* BaSrAgBi (F-43m): AM05 B_0 33 GPa
* ZrCoSi3 (Cmmm): r2SCAN meta-GGA electronic density of states near the Fermi level (within about 0.2 eV) 0.292 states/eV per atom
* Al₃Te₄ (C2/m): r2SCAN meta-GGA electronic density of states near the Fermi level (within about 0.2 eV) 0.203 states/eV per atom
* tetragonal BiOBr, (001) biaxial strain, ε = -4.5%: HSE06+D3 average volume per atom 20.8 Å³ per atom; vs lab value: unstrained BiOBr (P4/nmm): volume = 20.64 Å³/atom (diffraction)
* RbCuF6 (R-3m): MGGAC (remark: doubtful) electron effective mass 4.13 mₑ
* BaAg₅ (P6/mmm): DFT (PBEsol) formation energy -0.15 eV/atom
* In₇As₃Bi₄ (R3m): PET-OMAD-S (machine-learned potential) elastic stiffness coefficient c44 15.16 GPa, Poisson's ratio ν_H in the Hill approximation 0.328, isotropic aggregate V_P 3.065 km s⁻¹, polycrystalline transverse sound velocity 1.550 km s⁻¹, θ_D^el 160.4 K
* Mn2CoIn (F-43m): SOGGA (remark: doubtful) total magnetic moment per atom 0.49 μB/atom; vs lab value: saturation moment per atom = 0.475 μB (polycrystal, 5 K, SQUID)
* Mg₂GeSiO₆ (Cc), +2.4% axial strain along [001] at fixed cross-section: r2SCAN meta-GGA E(ε) − E(0) 4.319 meV atom⁻¹, uniaxial stress (tension positive) 5.900 GPa
* rhombohedral Bi₂Se₃ (R-3m), +0.5% uniaxial strain parallel to [11-20]: HSE06+D3 theoretical electronic band gap 0.91 eV; vs lab value: unstrained Bi2Se3 (tetradymite type, R-3m): band gap = 0.28 eV
* MgAgAlSe₃ (Cm): DFT-LDA (remark: doubtful: it includes the strain energy of another functional's geometry) formation energy -0.76 eV/atom
* Cs5KBi2 (P-6m2): BEEF-vdW electronic density of states near the Fermi level (within about 0.2 eV) 0.540 states/eV per atom
* Ti₃C₂ (P-3m1): WC electronic density of states near the Fermi level (within about 0.2 eV) 0.636 states/eV per atom
* YNiIn (C2/m): r2SCAN meta-GGA B_0 81 GPa
* Sc₄AuCu₂Ga (R-3m): HSE06 hybrid DFT (remark: without LO-TO splitting) maximum zone-center phonon frequency (no LO-TO splitting) 232 1/cm
* La₃Fe₂Ge₂ (Immm): HSE06 hybrid DFT formation energy -0.03 eV/atom